Ti4Co2O (Fd-3m): calculated and measured properties

Band gap: calculated: r²SCAN 0.00 eV | measured: 0 eV (metallic, no gap)
Bulk modulus: calculated: r²SCAN 183 GPa | measured: 192 GPa (powder, 295 K, synchrotron XRD to 55.8 GPa)